Computed values

When Bi4Te3SSe2 [Pm] is calculated with MACE-MPA-0+D3(BJ) (machine-learned potential), the formation energy from the elements is -0.32 eV/atom.
When Sn3PbSe2Te2 [I4/mmm] is calculated with vdW-DF2 (remark: doubtful: it includes the strain energy of another functional's geometry), the formation energy from the elements is -0.23 eV/atom.
When Al<sub>4</sub>P<sub>3</sub>Sb [Amm2] is calculated with PET-MAD-S 1.6 (machine-learned potential), the formation energy from the elements is -0.54 eV/atom.
When GaSc<sub>2</sub>AlN<sub>4</sub> [Pm] is calculated with PBE, the formation energy from the elements is -1.24 eV/atom.
We ran r²SCAN on Fe<sub>2</sub>NiC [Cc] (remark: doubtful: it includes the strain energy of another functional's geometry) and found that its formation energy from the elements is 0.17 eV/atom.
We ran PET-OMat-S (machine-learned potential) on Mg<sub>2</sub>Cd<sub>6</sub>S<sub>3</sub>Se<sub>5</sub> [Cm] and found that its formation energy from the elements is -0.79 eV/atom.
Experimentally, PbO (P4/nmm) has a formation enthalpy of -219 kJ/mol (litharge, 298 K). We ran SevenNet-0 (machine-learned potential) on α-plumbous oxide [P4/nmm] (remark: doubtful: it includes the strain energy of another functional's geometry) and found that its formation energy from the elements is -1.15 eV/atom.
We ran PET-OMAD-S (machine-learned potential) on Hf<sub>5</sub>Zr<sub>3</sub>C<sub>2</sub>N<sub>6</sub> [Pm] and found that its formation energy from the elements is -1.75 eV/atom.
We ran PBEsol+D3(BJ) on a 2D sheet of In<sub>3</sub>GaSe<sub>4</sub> [Cm] (1 layer) (remark: doubtful: it includes the strain energy of another functional's geometry) and found that its formation energy from the elements is -0.34 eV/atom.
When MnCoAs [P-62m] is calculated with PBE (remark: doubtful), the formation energy from the elements is -0.27 eV/atom.
We ran LDA on HfSnTe4 [P2/m] (remark: doubtful: it includes the strain energy of another functional's geometry) and found that its formation energy from the elements is -0.40 eV/atom.
When a 2D sheet of WMoSe<sub>4</sub> [Pmmn] (1 layer) is calculated with PET-MAD-S 1.6+D3(BJ) (machine-learned potential), the formation energy from the elements is -0.60 eV/atom.
Experiment gives ZrTiO4 (orthorhombic alpha-PbO2 type, disordered, Pbcn) a formation enthalpy of -2015 kJ/mol (powder, 298 K, oxide-melt solution calorimetry with tabulated oxide enthalpies). When zirconium titanate [C2/m] is calculated with PW91 (remark: doubtful: it includes the strain energy of another functional's geometry), the formation energy from the elements is -3.33 eV/atom.
When TlInAl<sub>2</sub>Br<sub>8</sub> [P-1] is calculated with LDA (remark: doubtful: it includes the strain energy of another functional's geometry), the formation energy from the elements is -1.19 eV/atom.
We ran PBEsol on SrAlSi [P-6m2] and found that its formation energy from the elements is -0.42 eV/atom.
Measurements on WO2 (P21/c) find a formation enthalpy of -570 kJ/mol (298 K). We ran PBE on tungsten(IV) oxide [P2<sub>1</sub>/c] and found that its formation energy from the elements is -1.59 eV/atom.